rhombohedral MnK4F6 (space group R-3c) | r²SCAN+U (remark: the magnetic order is undecided) | magnetic moment per atom: 0.5 μB per atom
hexagonal Ti6SiN4 (space group P63/mmc), double counting: following, bands: pbesol, kelvin: 600 | PBEsol+DMFT at 600 K | relative DMFT spectral weight of the magnetic ions at the poorer gap edge (taken as 0 for no gap or a gap set by a wide band): 0.00 %
orthorhombic BaCsPS4 (space group Pnma) | r2SCAN meta-GGA | magnetic moment per atom: 0.0 μB per atom
Ti4MoC4N (space group R-3m) | r2SCAN meta-GGA | magnetic moment per atom: 0.0 μB per atom
orthorhombic Sm2BaTe4 (space group Pnma) | r²SCAN+rVV10 | shear modulus: 20 GPa | tensile modulus: 52 GPa
orthorhombic Fe4O5 (space group Cmcm) | PBE0 | mean atomic volume: 10 Å^3/atom [expt.: volume = 9.94 Å³/atom (diffraction)]
Mg2V2O7 (space group C2/m) | derived from the RPA on the volume (on r²SCAN's orbitals) | density calculated in the random-phase approximation: 3.27 g/cm³ [expt.: Mg2V2O7 (triclinic, P-1): density = 3.1 g/cm³ (observed density)]
monoclinic LaBaF5 (space group C2/c) | r²SCAN+rVV10 | heat of formation: -4.4 eV/atom
zinc-blende AlSb | r2SCAN meta-GGA | calculated E_g: 1.5 eV [expt.: band gap = 1.6 eV (sphalerite, 298 K)]
GdGaSn2 (space group Cmcm), (041) surface | r2SCAN meta-GGA | WF: 3.4 eV
tetragonal V2MgO4 (space group I41/a) | r²SCAN+U | shear modulus: 71 GPa | tensile modulus: 187 GPa
β′-ZnAg (space group Pm-3m) | r2SCAN meta-GGA | mean atomic volume: 16 Å^3/atom [expt.: volume = 15.72 Å³/atom (diffraction)]
orthorhombic CuY2KS4 (space group Cmcm) | r2SCAN meta-GGA | heat of formation: -1.9 eV/atom
cubic perovskite NbBaO3 (space group Pm-3m) | r2SCAN meta-GGA | compression modulus: 185 GPa
Hf2ZrB6 (space group P6/mmm) | r2SCAN meta-GGA | shear modulus: 249 GPa | tensile modulus: 561 GPa
tetragonal MnZn3S4 (space group P-4m2) | r2SCAN meta-GGA | compression modulus: 73 GPa
monoclinic MgTeO4 (space group P21/c) | HSE06 hybrid DFT | calculated E_g: 3.3 eV
orthorhombic VTiP (space group Pnma) | r2SCAN meta-GGA | density: 5.34 g/cm³ | energy above the convex hull of competing phases: -149 meV per atom | cohesion energy: 5.43 eV/atom | DOS at the Fermi level: 0.43 per eV per atom
monoclinic Al4BaO7 (space group C2/c) | r2SCAN meta-GGA | density: 3.58 g/cm³ | energy above the convex hull of competing phases: 17 meV per atom | cohesion energy: 6.33 eV/atom
Na2Cu5Si4O14 (space group P-1) | r²SCAN+U+rVV10 | calculated E_g: 2.2 eV
wurtz-kesterite SnZnLi2S4 | r2SCAN meta-GGA | compression modulus: 42 GPa
HgCd2Te3 (space group Cc) | r2SCAN meta-GGA | compression modulus: 40 GPa
hexagonal Mn5Si3 (space group P63/mcm) | r2SCAN meta-GGA | compression modulus: 147 GPa
tetragonal MgKAs (space group P4/nmm) | r2SCAN meta-GGA | compression modulus: 30 GPa
orthorhombic Ni3O4 (space group Cmmm) | r²SCAN+U | maximum atomic magnetic moment μ_max: 1.66 Bohr magnetons | μ_0M: 0.00 T | ferromagnetic stabilization energy relative to the lowest competing magnetic order: -105 meV per magnetic atom
monoclinic AlGaTe3 (010) surface (space group Cc) | r²SCAN+rVV10 | ionisation energy: 5.2 eV
rhombohedral RhZnF6 (space group R-3) | r2SCAN meta-GGA | mean atomic volume: 12 Å^3/atom
tetragonal AlPt4Fe3 (space group P4/mmm), double counting: fixed, kelvin: 600 | r²SCAN+DMFT at 600 K with a fixed double counting | relative DMFT spectral weight of the magnetic ions at the poorer gap edge (taken as 0 for no gap or a gap set by a wide band): 0.00 %
B2 ZnZr | r2SCAN meta-GGA | magnetic moment per atom: 0.0 μB per atom
orthorhombic SnRh2 (space group Pnma) | r2SCAN meta-GGA | shear modulus: 67 GPa | tensile modulus: 181 GPa
monoclinic SrP3 (space group C2/m) | r2SCAN meta-GGA | compression modulus: 51 GPa
orthorhombic MnBaF4 (space group Cmc21) | PBEsol+DMFT at 600 K, paramagnetic | largest DMFT instantaneous on-site magnetic moment (z component): 4.93 Bohr magnetons | maximum persistent local magnetic moment along one axis in the paramagnetic state (DMFT): 4.92 Bohr magnetons | DMFT band gap in the paramagnetic phase: 6.49 eV